DFT results

[DFT-PBEsol] delta-SnAu [No. 194]: formation energy from the elements = -0.2 eV atom⁻¹ [lab value: formation enthalpy = -30.5 kJ/mol (at 273 K, by metal solution calorimetry)]
[DFT (r2SCAN)] monoclinic Cr6C5 [No. 12]: formation energy from the elements = 0.1 eV atom⁻¹
[PBE+D3(BJ)] hexagonal ordered NbS0.5Se1.5 [No. 187]: formation energy from the elements = -0.9 eV atom⁻¹
[PET-MAD-S 1.6 (machine-learned potential)] rhombohedral Hg2PH [No. 160]: formation energy from the elements = 0.5 eV atom⁻¹